{"compound": "TaCuNiAl", "space_group": "#99", "method": "SevenNet-0 (machine-learned potential)", "remark": "doubtful: it relaxed to a cell whose proportions differ from the given one's by over 8%", "mean atomic volume [A^3/atom]": 13.9}
{"compound": "Ta3HfC4", "space_group": "#221", "method": "PBEsol", "remark": "without LO-TO splitting", "highest Γ-point phonon frequency [cm-1]": 662}
{"compound": "potassium iodide", "space_group": "#225", "method": "PBEsol", "polycrystalline shear modulus in the Voigt-Reuss-Hill approximation [GPa]": 6.11, "VRH-averaged elastic modulus E [GPa]": 15.72, "single-crystal elastic constant C11 [GPa]": 29.67, "single-crystal elastic constant C12 [GPa]": 3.49, "single-crystal elastic constant C44 [GPa]": 3.47, "isotropic Poisson ratio (VRH)": 0.285, "expt.": "shear modulus 6 GPa, Young's modulus 14 GPa, C11 27 GPa (NaCl type, single crystal), C12 4.5 GPa (ultrasonic pulse technique), C44 3.7 GPa (295 K), Poisson's ratio 0.3"}
{"compound": "ZrVC2", "space_group": "#123", "method": "LDA", "ΔHf [eV/atom]": -0.51}
{"compound": "rock-salt titanium monocarbide", "system": "-0.8% (001) biaxial strain", "method": "PBEsol", "bulk resistivity × MFP, c direction [10⁻¹⁶ Ω m²]": 22.58, "elastic strain energy [meV/atom]": 2.450, "average in-plane normal stress (+ tensile, − compressive) [GPa]": -5.143}
{"compound": "PbSnSe2", "space_group": "R-3m", "method": "PET-OMat-S (machine-learned potential)", "ΔHf [eV/atom]": -0.50}
{"compound": "AlBNAs", "space_group": "#160", "system": "ε_[0001] = -1%, uniaxial", "method": "SCAN", "elastic strain energy [meV/atom]": 1.476, "σ (uniaxial, tension positive) [GPa]": -3.740}
{"compound": "zinc-blende GaP", "space_group": "F-43m", "system": "+0.8% biaxial strain in the (001) plane", "method": "PBEsol", "density [g/cm^3]": 4.128, "mean distance to the closest neighbouring atom [Å]": 2.361, "minimum first-shell distance around Ga [Å]": 2.361, "largest Ga–ligand distance in the first coordination shell [Å]": 2.361, "perpendicular strain ε⊥ along the (001) normal [%]": -0.756, "expt.": "unstrained GaP (F-43m): density 4.1 g/cm³"}
{"compound": "WMoC", "space_group": "#109", "method": "PET-OMat-S (machine-learned potential)", "remark": "without LO-TO splitting", "highest Γ-point phonon frequency [cm-1]": 718}
{"compound": "GeSiC2", "space_group": "#160", "system": "biaxially strained by +3% in the (0001) plane, cell otherwise fixed", "method": "optB88-vdW", "elastic strain energy [meV/atom]": 29.00, "average in-plane normal stress (+ tensile, − compressive) [GPa]": 12.10}
{"compound": "Ni3Hf2S2", "space_group": "#166", "method": "PBEsol", "remark": "without LO-TO splitting", "highest Γ-point phonon frequency [cm-1]": 347}
{"compound": "2H-silicon carbide", "space_group": "#186", "system": "+0.8% (11-20) biaxial strain", "method": "PBE0", "calculated band gap [eV]": 3.85, "expt.": "unstrained SiC (2H, P63mc): band gap 3.2 eV"}